{"compound": "gamma-GaSe", "method": "SevenNet-l3i5+D3(BJ) (machine-learned potential)", "V/N [Å3/atom]": 24.5, "experimental value": "GaSe (P63/mmc): volume 24.13 Å³/atom (diffraction)"}
{"compound": "(110)-oriented BaSi2 surface", "space_group": "I4_1/amd", "system": "8.3 Å thick film", "method": "revPBE", "remark": "doubtful: it includes the strain energy of another functional's geometry", "surface energy σ [J m⁻²]": 0.47}
{"compound": "(110)-oriented NiCoFe2 surface", "space_group": "P4/mmm", "system": "4.1 Å thick film", "method": "PBE", "total magnetic moment per atom [μ_B/atom]": 2.06}
{"compound": "LaB6", "space_group": "Pm-3m", "method": "LDA", "remark": "doubtful: it includes the strain energy of another functional's geometry", "E_f [eV per atom]": -0.56, "experimental value": "formation enthalpy -400 kJ/mol (cubic hexaboride)"}
{"compound": "BaTe", "system": "(110) surface slab, roughly 10 Å in thickness, outermost Ba sites occupied by Pb", "method": "PBE0@PBE", "ionisation energy [eV]": 6.00}
{"compound": "PtNi2Al3", "space_group": "Cmmm", "method": "AM05", "computed band-gap energy [eV]": 0.00}
{"compound": "NiTiGe", "space_group": "Pnma", "method": "vdW-DF-C09", "remark": "doubtful: it includes the strain energy of another functional's geometry", "E_f [eV per atom]": -0.70}
{"compound": "(010)-oriented Sr3P4 surface", "space_group": "Fdd2", "system": "4.3 Å thick film", "method": "r²SCAN", "mean nearest-neighbour (NN) spacing [angstrom]": 2.578, "slab thickness between the outermost nuclei [angstrom]": 2.710, "separation of the closest pair of atoms [angstrom]": 2.257}
{"compound": "WSeTe", "space_group": "P6_3mc", "system": "2D form, 2 layers thick", "method": "PBE+D3(BJ)", "computed band-gap energy [eV]": 0.84}
{"compound": "(100)-oriented GaIn2P3 surface", "space_group": "I-4m2", "system": "8.2 Å thick film", "method": "PBE+D3", "EA [eV]": 3.83}
{"compound": "Bi5SbTe6", "space_group": "P3m1", "system": "V_{Te}^0 center (site 6 of 6), 36-atom cell, μ_i = μ_i(pure element)", "method": "PBE+D3(BJ)", "remark": "doubtful", "E_form [eV]": 2.08}
{"compound": "(11-20)-oriented MoHfN2 surface", "space_group": "P-6m2", "system": "7.4 Å thick film", "method": "BLYP", "remark": "doubtful: it includes the strain energy of another functional's geometry", "surface energy σ [J m⁻²]": 0.95}
{"compound": "FeB-type TiSi", "space_group": "Pnma", "method": "PBEsol", "remark": "doubtful: it includes the strain energy of another functional's geometry", "E_f [eV per atom]": -0.85, "experimental value": "formation enthalpy -143 kJ/mol (mass spectrometry)"}
{"compound": "wurtzite GaP", "method": "HSE06@PBE", "computed band-gap energy [eV]": 2.03, "experimental value": "GaP (wurtzite, P63mc): band gap 2.13 eV (nanostructure, 4 K)"}
{"compound": "CdHgS2", "space_group": "Pmn21", "system": "(100) surface, 4.2 Å film", "method": "PBEsol", "surface energy σ [J m⁻²]": 0.27}
{"compound": "MgCdZn2O4", "space_group": "Pm", "method": "PBE", "remark": "doubtful", "static dielectric constant ε_0": 10.0}
{"compound": "SiO2", "space_group": "Ima2", "system": "N_{O} center (site 3 of 3), N doping level: 12.5%", "method": "r²SCAN", "computed max. energy gap near E_F [eV]": 3.883, "computed energy gap between occupied and unoccupied states [eV]": 1.663, "experimental value": "undoped SiO2 (phase not stated): band gap 9.0 eV (300 K)"}
{"compound": "(10-10)-oriented ZrSiC2 surface", "space_group": "P6_3mc", "system": "5.7 Å thick film", "method": "PBEsol", "mean nearest-neighbour (NN) spacing [angstrom]": 1.902, "slab thickness between the outermost nuclei [angstrom]": 5.291, "separation of the closest pair of atoms [angstrom]": 1.801}
{"compound": "Tl2Au", "space_group": "I4/mcm", "method": "LAK", "mean density of states in a window of roughly ±0.4 eV centred on E_F [states/eV per atom]": 0.408}
{"compound": "NaSi2N3", "space_group": "Cm", "system": "V_{N}^0 center (3-fold site), simulation box of 36 atoms", "method": "PBEsol", "remark": "doubtful: it relaxed to a cell whose proportions differ from the given one's by over 8%", "cell spin magnetic moment [μ_B]": 0.999, "maximum atom-resolved spin moment [μ_B]": 0.146}
{"compound": "(110)-oriented AgCoFe2 surface", "space_group": "Pmmm", "system": "4.3 Å thick film", "method": "PBE", "computed band-gap energy [eV]": 0.00}
{"compound": "Nb8CN7", "space_group": "P-3m1", "method": "SevenNet-0 (machine-learned potential)", "B_0 [GPa]": 307}
{"compound": "Cu6Br2FI3", "space_group": "P31m", "method": "LAK", "remark": "doubtful: it includes the strain energy of another functional's geometry", "E_f [eV per atom]": -0.54}
{"compound": "NiBe", "system": "(110) surface slab, roughly 11 angstroms thick", "method": "PBEsol", "mean density of states in a window of roughly ±0.2 eV centred on E_F [states/eV per atom]": 0.406}
{"compound": "ScAlN2", "space_group": "Cm", "method": "PBEsol", "E_f [eV per atom]": -1.63}
{"compound": "Y2Sc3AlN6", "space_group": "C2/m", "method": "PBE0", "computed max. energy gap near E_F [eV]": 1.918, "computed energy gap between occupied and unoccupied states [eV]": 1.918}
{"compound": "A-type Y2O3", "space_group": "P-3m1", "system": "(11-20) surface, 3.6 Å film", "method": "LDA", "computed band-gap energy [eV]": 2.82, "experimental value": "bulk Y2O3 (Ia-3): band gap 5.6 eV (approximate)"}
{"compound": "ScHO2", "space_group": "Cmc2_1", "system": "2D form, number of layers: 1", "method": "vdW-DF-cx", "remark": "doubtful", "electron band mass [m_e]": 0.92}
{"compound": "(001)-oriented Co2GeS2Se surface", "space_group": "P2_1", "system": "16.6 Å thick film", "method": "PBEsol", "EA [eV]": 4.94}
{"compound": "(100)-oriented AlCuAg surface", "space_group": "Imm2", "system": "6.0 Å thick film", "method": "r²SCAN", "vacuum work function [eV]": 3.89}
{"compound": "AlGaO3", "space_group": "Cm", "system": "N_{O} center (next to 1 Al and 2 Ga), site fraction 1/18", "method": "PBE", "energy of substitution [eV]": 4.45}
{"compound": "(11-20)-oriented ordered Cd0.75Hg0.25Se0.25Te0.75 surface", "space_group": "R3m", "system": "6.8 Å thick film", "method": "PET-MAD-S 1.6 (machine-learned potential)", "surface energy σ [J m⁻²]": 0.29}